Al₂Ca₃Si₂ in No. 71 was studied in r2SCAN, where its net spin moment equals 0.00 Bohr magnetons per atom. As₄CaCo₄La in No. 123 was studied in r2SCAN, where its E_surf for the lowest-energy termination of the most easily formed face equals 0.49 J/m^2. Within r2SCAN, orthorhombic O₄SrU is found to have a mass density of 7.22 g/cc, a formation energy ΔEcp relative to the most competing phases of 19 meV/atom and a cohesive energy of the solid of 6.54 eV/atom. Within r2SCAN, Y2PtS in Cmcm is found to have a net spin moment of 0.00 Bohr magnetons per atom. HgIn4Te2Se in Cm was studied in r²SCAN+rVV10, where its formation energy per atom equals -0.27 eV/atom. A (023) slab of GaHf₄N₂ in No. 63 was studied in PBEsol, where its specific surface energy equals 2.11 J/m^2. Within r²SCAN+U, MnN₂O₆ in No. 205 is found to have a mass density of 2.64 g/cc and a formation energy ΔEcp relative to the most competing phases of -4 meV/atom. When MnN2O6 (orthorhombic) is measured, the density is 2.2 g/cm³ (298 K). Ba3Sr4O7 in R-3m was studied in r²SCAN+rVV10, where its mean atomic volume equals 18.6 A^3/atom. The neutral point defect V_O in ordered Sn₀.₅Ge₀.₅O₂ in No. 109 (in the oxygen-rich limit) was studied in r2SCAN, where its ΔEf equals 4.32 eV. Within r²SCAN+rVV10, the (011) surface of SnC6P2H18Cl4 in P21/c is found to have a specific surface energy of 0.14 J/m^2. C₃GaTi₂Zr₂ in No. 194 was studied in r2SCAN, where its mass density equals 5.88 g/cc, its formation energy ΔEcp relative to the most competing phases equals 42 meV/atom, its cohesive energy of the solid equals 6.70 eV/atom and its DOS at EF equals 0.20 per eV per atom. The (211) surface of Fe5Al8 in I-43m was studied in r2SCAN, where its specific surface energy equals 1.72 J/m^2. The point defect Cᵢ in Mg₂O₃Sr in No. 71 was studied in the study of a defect (r²SCAN, against HSE06's band edges), where its E_form (mid-gap Fermi level, growth conditions favoring the defect) equals 4.70 eV and its ΔEf of the interstitial (EF at mid-gap, μ of the pure element) equals 4.70 eV. Within r2SCAN, a (110) slab of PrRh₂Zn₄ in No. 136 is found to have a r2SCAN-calculated energy of nondissociative adsorption of H₂ of -0.38 eV. Within r²SCAN+rVV10, a (42-1) slab of ordered BeTe₀.₆Se₀.₄ in No. 5 is found to have a specific surface energy of 0.61 J/m^2. LaMnO₆Sb in No. 149 was studied in r2SCAN, where its largest atomic magnetic moment equals 2.52 Bohr magnetons, its spontaneous magnetization equals 0.00 T and its FM stabilisation energy against the most favourable competing order equals -3 meV per magnetic atom. Within r2SCAN, Na₂PdS₂ in No. 36 is found to have a mass density of 3.63 g/cc, a formation energy ΔEcp relative to the most competing phases of -25 meV/atom and a cohesive energy of the solid of 3.43 eV/atom. Within r²SCAN+rVV10, Bi2TeSe2 in R3m is found to have a mean atomic volume of 31.0 A^3/atom. As measured, Bi2TeSe2 (R-3m) has a volume of 29.43 Å³/atom (diffraction). The (010) surface of Al3AsTe3 in Cm (atoms: as cut) was studied in HSE06, as a correction to r²SCAN+rVV10, where its ionisation energy calculated with HSE06 equals 4.61 eV and its EA (HSE06) equals 3.41 eV. Within LDA, a (221) slab of B2 GaNi in No. 221 (spin polarization neglected) is found to have an E_vac − EF of 4.91 eV. Sc₄SiTe₃ in No. 13 was studied in r²SCAN+rVV10, where its calculated band gap equals 0.00 eV. CoHf₉Mo₄ in No. 194 was studied in r²SCAN+rVV10, where its net spin moment equals 0.00 Bohr magnetons per atom. Within the study of a defect (r²SCAN, against HSE06's band edges, with one trapped carrier's self-interaction removed), the point defect Mgᵢ in ordered Ga₀.₂₅Al₁.₇₅O₃ in No. 148 is found to have an E_form (mid-gap Fermi level, growth conditions favoring the defect) of 4.20 eV and a ΔEf of the interstitial (EF at mid-gap, μ of the pure element) of 1.17 eV. CoFe in No. 227 was studied in r2SCAN, where its net spin moment equals 2.34 Bohr magnetons per atom. Measurements on CoFe (ordered CsCl type, Pm-3m) find a saturation moment per atom of 2.5 μB (298 K, atomically ordered, approximate value).